Computed values

K2CdSiTe4 (I-42m) by r2SCANh (remark: without LO-TO splitting) → highest zone-center phonon 351 cm⁻¹
rhombohedral MoTe2 (R3m, No. 160) by HSE06+D3 (remark: without LO-TO splitting) → highest zone-center phonon 309 cm⁻¹; vs measured: MoTe2 (P63/mmc): highest zone-centre phonon = 290 cm⁻¹ (micro-Raman)